First-principles data

- LaYC2 in #8: a learned potential, on a structure that the potential relaxed and DFT didn't volume by a learned potential, on a structure that it relaxed and DFT didn't 21.32 Å³ per atom, formation energy by a learned potential, on a structure that it relaxed and DFT didn't -0.281 eV per atom, energy above rivals by a learned potential, on a structure that it relaxed and DFT didn't 82 meV per atom
- Sc3Ge in #167: a learned potential, on a structure that the potential relaxed and DFT didn't volume by a learned potential, on a structure that it relaxed and DFT didn't 24.95 Å³ per atom, formation energy by a learned potential, on a structure that it relaxed and DFT didn't -0.158 eV per atom, energy above rivals by a learned potential, on a structure that it relaxed and DFT didn't 434 meV per atom
- Ca4Nb4O13 in #216: a learned potential, on a structure that the potential relaxed and DFT didn't volume by a learned potential, on a structure that it relaxed and DFT didn't 13.39 Å³ per atom, formation energy by a learned potential, on a structure that it relaxed and DFT didn't -3.022 eV per atom, energy above rivals by a learned potential, on a structure that it relaxed and DFT didn't 155 meV per atom
- Na2NiP in #63: a learned potential, on a structure that the potential relaxed and DFT didn't volume by a learned potential, on a structure that it relaxed and DFT didn't 18.92 Å³ per atom, formation energy by a learned potential, on a structure that it relaxed and DFT didn't -0.348 eV per atom, energy above rivals by a learned potential, on a structure that it relaxed and DFT didn't 102 meV per atom
- Mn3GaB in Pm-3m: a learned potential, on a structure that the potential relaxed and DFT didn't volume by a learned potential, on a structure that it relaxed and DFT didn't 12.72 Å³ per atom, formation energy by a learned potential, on a structure that it relaxed and DFT didn't -0.073 eV per atom, energy above rivals by a learned potential, on a structure that it relaxed and DFT didn't 205 meV per atom
- Li2WS4 in #121: a learned potential, on a structure that the potential relaxed and DFT didn't volume by a learned potential, on a structure that it relaxed and DFT didn't 23.95 Å³ per atom, formation energy by a learned potential, on a structure that it relaxed and DFT didn't -0.889 eV per atom, energy above rivals by a learned potential, on a structure that it relaxed and DFT didn't 160 meV per atom
- SrHg2Te2O7 in #5: a learned potential, on a structure that the potential relaxed and DFT didn't volume by a learned potential, on a structure that it relaxed and DFT didn't 19.27 Å³ per atom, formation energy by a learned potential, on a structure that it relaxed and DFT didn't -1.276 eV per atom, energy above rivals by a learned potential, on a structure that it relaxed and DFT didn't 131 meV per atom
- HfOH in #129: a learned potential, on a structure that the potential relaxed and DFT didn't volume by a learned potential, on a structure that it relaxed and DFT didn't 10.05 Å³ per atom, formation energy by a learned potential, on a structure that it relaxed and DFT didn't -2.014 eV per atom, energy above rivals by a learned potential, on a structure that it relaxed and DFT didn't 204 meV per atom
- Ti3Mn2In3 in #189: a learned potential, on a structure that the potential relaxed and DFT didn't volume by a learned potential, on a structure that it relaxed and DFT didn't 17.46 Å³ per atom, formation energy by a learned potential, on a structure that it relaxed and DFT didn't -0.126 eV per atom, energy above rivals by a learned potential, on a structure that it relaxed and DFT didn't 94 meV per atom
- Nb3Mn2In3 in #123: a learned potential, on a structure that the potential relaxed and DFT didn't volume by a learned potential, on a structure that it relaxed and DFT didn't 18.12 Å³ per atom, formation energy by a learned potential, on a structure that it relaxed and DFT didn't 0.018 eV per atom, energy above rivals by a learned potential, on a structure that it relaxed and DFT didn't 132 meV per atom
- LiMgBP2 in P-42m: a learned potential, on a structure that the potential relaxed and DFT didn't volume by a learned potential, on a structure that it relaxed and DFT didn't 18.43 Å³ per atom, formation energy by a learned potential, on a structure that it relaxed and DFT didn't -0.347 eV per atom, energy above rivals by a learned potential, on a structure that it relaxed and DFT didn't 397 meV per atom
- Cs2SrTe2O7 in #8: a learned potential, on a structure that the potential relaxed and DFT didn't volume by a learned potential, on a structure that it relaxed and DFT didn't 20.33 Å³ per atom, formation energy by a learned potential, on a structure that it relaxed and DFT didn't -1.806 eV per atom, energy above rivals by a learned potential, on a structure that it relaxed and DFT didn't 62 meV per atom
- Mg3MoN4 in #11: a learned potential, on a structure that the potential relaxed and DFT didn't volume by a learned potential, on a structure that it relaxed and DFT didn't 12.17 Å³ per atom, formation energy by a learned potential, on a structure that it relaxed and DFT didn't -0.818 eV per atom, energy above rivals by a learned potential, on a structure that it relaxed and DFT didn't 40 meV per atom
- FeRu4AlB4 in #47: a learned potential, on a structure that the potential relaxed and DFT didn't volume by a learned potential, on a structure that it relaxed and DFT didn't 10.40 Å³ per atom, formation energy by a learned potential, on a structure that it relaxed and DFT didn't -0.207 eV per atom, energy above rivals by a learned potential, on a structure that it relaxed and DFT didn't 196 meV per atom
- MoN in Pm-3m: a learned potential, on a structure that the potential relaxed and DFT didn't volume by a learned potential, on a structure that it relaxed and DFT didn't 11.32 Å³ per atom, formation energy by a learned potential, on a structure that it relaxed and DFT didn't -0.311 eV per atom, energy above rivals by a learned potential, on a structure that it relaxed and DFT didn't 136 meV per atom; vs experiment: MoN (P63mc): volume = 10.01 Å³/atom (diffraction); MoN (phase not stated): formation enthalpy = -70 kJ/mol
- Hf5Ta9O12H10 in #115: a learned potential, on a structure that the potential relaxed and DFT didn't volume by a learned potential, on a structure that it relaxed and DFT didn't 9.99 Å³ per atom, formation energy by a learned potential, on a structure that it relaxed and DFT didn't -1.867 eV per atom, energy above rivals by a learned potential, on a structure that it relaxed and DFT didn't 91 meV per atom
- Cu2VP2O9 in #108: a learned potential, on a structure that the potential relaxed and DFT didn't volume by a learned potential, on a structure that it relaxed and DFT didn't 12.37 Å³ per atom, formation energy by a learned potential, on a structure that it relaxed and DFT didn't -2.052 eV per atom, energy above rivals by a learned potential, on a structure that it relaxed and DFT didn't 29 meV per atom
- Cu3PdSbSe5 in #7: a learned potential, on a structure that the potential relaxed and DFT didn't volume by a learned potential, on a structure that it relaxed and DFT didn't 19.39 Å³ per atom, formation energy by a learned potential, on a structure that it relaxed and DFT didn't -0.222 eV per atom, energy above rivals by a learned potential, on a structure that it relaxed and DFT didn't 65 meV per atom
- YSbSe4 in #88: a learned potential, on a structure that the potential relaxed and DFT didn't volume by a learned potential, on a structure that it relaxed and DFT didn't 25.81 Å³ per atom, formation energy by a learned potential, on a structure that it relaxed and DFT didn't -0.874 eV per atom, energy above rivals by a learned potential, on a structure that it relaxed and DFT didn't 177 meV per atom
- LiSrRhH6 in P3m1: a learned potential, on a structure that the potential relaxed and DFT didn't volume by a learned potential, on a structure that it relaxed and DFT didn't 13.10 Å³ per atom, formation energy by a learned potential, on a structure that it relaxed and DFT didn't -0.427 eV per atom, energy above rivals by a learned potential, on a structure that it relaxed and DFT didn't 80 meV per atom
- Rb2Na2InTi4SbTe8 in #156: a learned potential, on a structure that the potential relaxed and DFT didn't volume by a learned potential, on a structure that it relaxed and DFT didn't 29.29 Å³ per atom, formation energy by a learned potential, on a structure that it relaxed and DFT didn't -0.816 eV per atom, energy above rivals by a learned potential, on a structure that it relaxed and DFT didn't 86 meV per atom
- AgAlTi2O6 in P-1: a learned potential, on a structure that the potential relaxed and DFT didn't volume by a learned potential, on a structure that it relaxed and DFT didn't 11.97 Å³ per atom, formation energy by a learned potential, on a structure that it relaxed and DFT didn't -2.813 eV per atom, energy above rivals by a learned potential, on a structure that it relaxed and DFT didn't 50 meV per atom
- Mg2HBO4 in #5: a learned potential, on a structure that the potential relaxed and DFT didn't volume by a learned potential, on a structure that it relaxed and DFT didn't 14.03 Å³ per atom, formation energy by a learned potential, on a structure that it relaxed and DFT didn't -2.614 eV per atom, energy above rivals by a learned potential, on a structure that it relaxed and DFT didn't 83 meV per atom
- ZrW2O7 in #4: a learned potential, on a structure that the potential relaxed and DFT didn't volume by a learned potential, on a structure that it relaxed and DFT didn't 11.71 Å³ per atom, formation energy by a learned potential, on a structure that it relaxed and DFT didn't -2.595 eV per atom, energy above rivals by a learned potential, on a structure that it relaxed and DFT didn't 55 meV per atom
- ScSi in #194: a learned potential, on a structure that the potential relaxed and DFT didn't volume by a learned potential, on a structure that it relaxed and DFT didn't 19.96 Å³ per atom, formation energy by a learned potential, on a structure that it relaxed and DFT didn't -0.607 eV per atom, energy above rivals by a learned potential, on a structure that it relaxed and DFT didn't 215 meV per atom
- RhPdAs in P4/nmm: a learned potential, on a structure that the potential relaxed and DFT didn't volume by a learned potential, on a structure that it relaxed and DFT didn't 15.15 Å³ per atom, formation energy by a learned potential, on a structure that it relaxed and DFT didn't -0.507 eV per atom, energy above rivals by a learned potential, on a structure that it relaxed and DFT didn't 19 meV per atom
- MgTa2Mn6 in #141: a learned potential, on a structure that the potential relaxed and DFT didn't volume by a learned potential, on a structure that it relaxed and DFT didn't 13.51 Å³ per atom, formation energy by a learned potential, on a structure that it relaxed and DFT didn't -0.014 eV per atom, energy above rivals by a learned potential, on a structure that it relaxed and DFT didn't 94 meV per atom
- Y2PtTe3 in Cmcm: a learned potential, on a structure that the potential relaxed and DFT didn't volume by a learned potential, on a structure that it relaxed and DFT didn't 26.20 Å³ per atom, formation energy by a learned potential, on a structure that it relaxed and DFT didn't -1.303 eV per atom, energy above rivals by a learned potential, on a structure that it relaxed and DFT didn't 124 meV per atom
- CdSb2As2 in #14: a learned potential, on a structure that the potential relaxed and DFT didn't volume by a learned potential, on a structure that it relaxed and DFT didn't 27.11 Å³ per atom, formation energy by a learned potential, on a structure that it relaxed and DFT didn't -0.006 eV per atom, energy above rivals by a learned potential, on a structure that it relaxed and DFT didn't 57 meV per atom
- BaZnSbTe4 in #2: a learned potential, on a structure that the potential relaxed and DFT didn't volume by a learned potential, on a structure that it relaxed and DFT didn't 34.59 Å³ per atom, formation energy by a learned potential, on a structure that it relaxed and DFT didn't -0.675 eV per atom, energy above rivals by a learned potential, on a structure that it relaxed and DFT didn't 149 meV per atom
- CaPt2Sb in Cmcm: a learned potential, on a structure that the potential relaxed and DFT didn't volume by a learned potential, on a structure that it relaxed and DFT didn't 19.85 Å³ per atom, formation energy by a learned potential, on a structure that it relaxed and DFT didn't -0.699 eV per atom, energy above rivals by a learned potential, on a structure that it relaxed and DFT didn't 129 meV per atom
- Mg2BeB2C3 in #63: a learned potential, on a structure that the potential relaxed and DFT didn't volume by a learned potential, on a structure that it relaxed and DFT didn't 9.27 Å³ per atom, formation energy by a learned potential, on a structure that it relaxed and DFT didn't -0.078 eV per atom, energy above rivals by a learned potential, on a structure that it relaxed and DFT didn't 136 meV per atom